DFT results

| compound | space group | system | method | remark | result | observed |
|---|---|---|---|---|---|---|
| trigonal ZnGa2SiO6 | P-3m1, no. 164 | - | r²SCAN+D3(BJ) | without LO-TO splitting | maximum zone-center phonon frequency (no LO-TO splitting) 843 cm⁻¹ | - |
| BaBiO3 | R3 | - | DFT-LDA | doubtful: it includes the strain energy of another functional's geometry | formation energy -2.11 eV atom⁻¹ | - |
| orthorhombic In4AlPAs4 | Imm2, no. 44 | - | r²SCAN+D4 | - | lowest zone-center optical phonon frequency (negative if imaginary) 46.82 cm⁻¹ | - |
| tetragonal Pd2PtAg | P4/mmm, no. 123 | - | PBEsol+SOC | - | lowest zone-center optical phonon frequency (negative if imaginary) 88.49 cm⁻¹ | - |
| MgHf3C | Pm-3m | on the lattice of MgTi3C | DFT (r2SCAN) | - | mean nearest-neighbour distance 2.299 Å; mean Hf-site bond distance (CN = 2) 2.123 Å | - |
| Sc2TiN | Immm | - | PET-OMAD-S (machine-learned potential) | - | G_H 49.63 GPa; Hill-averaged Young's modulus 125.5 GPa; Poisson's ratio from the Hill-averaged bulk and shear moduli 0.264; longitudinal sound speed in the polycrystalline material 6.356 km s⁻¹; transverse sound velocity v_t of the polycrystalline aggregate 3.598 km s⁻¹; Debye temperature (elastic) 468.5 K | - |
| ScVSi | P4/nmm | - | hybrid DFT (HSE06) | - | density of states within about 0.4 eV of the Fermi energy 0.445 states/eV per atom; spin polarisation near the Fermi level 27.15 %; max. atomic spin moment m_s 0.255 μB | - |
| monoclinic K2Li2MgZnTe4 | Cm, no. 8 | - | DFT-LDA | doubtful: it includes the strain energy of another functional's geometry | mixing energy relative to KLiZnTe2 and KLiMgTe2 in the P3m1 structure 2.729 meV atom⁻¹ | - |
| tetragonal SrCdBiF | P4/nmm, no. 129 | +2% uniaxial deformation along [110], cell otherwise fixed | PET-OMat-S (machine-learned potential) | - | strain energy E_s 1.703 meV atom⁻¹; uniaxial stress (+ tensile, − compressive) 1.054 GPa | - |
| SrBeSbH | P3m1 | +3% uniaxial strain along [0001] | SOGGA11 | without LO-TO splitting | maximum zone-center phonon frequency (no LO-TO splitting) 1404 cm⁻¹ | - |
| cubic RhSb | P213, no. 198 | - | DFT (r2SCAN) | - | cell volume per atom 18.6 Å³ per atom | RhSb (Pnma): volume 18.23 Å³/atom (diffraction) |
| PtPdNi2Si2 | P3m1 | - | N12 | doubtful: it relaxed to a cell whose proportions differ from the given one's by over 8% | cell volume per atom 12.7 Å³ per atom | - |
| NiP2 | Pnnm | - | TM | - | formation energy -0.39 eV atom⁻¹ | NiP2 (C2/c): formation enthalpy -129 kJ/mol (powder, thermochemical tables) |
| o-HfO2 | Pca21, no. 29 | (100) in-plane biaxial strain of +2%, no out-of-plane cell relaxation | SCAN+rVV10 | - | strain energy E_s 15.12 meV atom⁻¹; direction-averaged in-plane stress σ_ip (positive for tension) 10.94 GPa | - |
| hexagonal NbRhNi | P63/mmc, no. 194 | - | hybrid DFT (HSE06) | - | density of states within about 0.2 eV of the Fermi energy 0.216 states/eV per atom; G_H 85.43 GPa; Hill-averaged Young's modulus 230.4 GPa; elastic stiffness c11 394.7 GPa; elastic stiffness c12 252.5 GPa; elastic stiffness c13 128.6 GPa | - |
| trigonal ordered AlAs0.5Sb0.5 | P3m1, no. 156 | 1 GPa | DFT (PBEsol) | - | cell volume per atom 25.5 Å³ per atom | - |
| monoclinic ScAlTe3 | P21/m, no. 11 | - | hybrid DFT (HSE06) | - | average electron effective mass 0.39 mₑ | - |
| tetragonal TiNiSi4 | P4/mmm, no. 123 | (100) plane strained biaxially by -1.6% | SevenNet-0 (machine-learned potential) | - | strain energy E_s 3.932 meV atom⁻¹; direction-averaged in-plane stress σ_ip (positive for tension) -2.676 GPa | - |
| tetragonal In4GaAl3P8 | I-4m2, no. 119 | - | DFT (r2SCAN) | without LO-TO splitting | maximum zone-center phonon frequency (no LO-TO splitting) 414 cm⁻¹ | - |
| cubic VCu3 | Pm-3m, no. 221 | - | optB88-vdW | - | density of states within about 0.2 eV of the Fermi energy 0.617 states/eV per atom; mean magnitude of the group velocity on the Fermi surface 3.772 10⁵ m/s; spin polarisation near the Fermi level -9.49 %; max. atomic spin moment m_s 2.307 μB | - |
| cubic CuPtSb | F-43m, no. 216 | - | DFT-LDA | - | lowest zone-center optical phonon frequency (negative if imaginary) 140.2 cm⁻¹ | - |
| orthorhombic ordered Mg0.75Cd0.25S | Cmmm, no. 65 | - | PET-OMat-S (machine-learned potential) | - | mean κ_lat (T = 300 K) 3.746 W/(m K); orientation-averaged phonon thermal conductivity at room temperature for isotopically pure material 3.783 W/(m K) | - |
| monoclinic Nb3W2Mo | P2/m, no. 10 | - | hybrid DFT (HSE06) | - | density of states within about 0.2 eV of the Fermi energy 0.591 states/eV per atom | - |
| Pb6HgS6Se | R3m | - | DFT-LDA | - | theoretical minimum direct band gap 0.694 eV | - |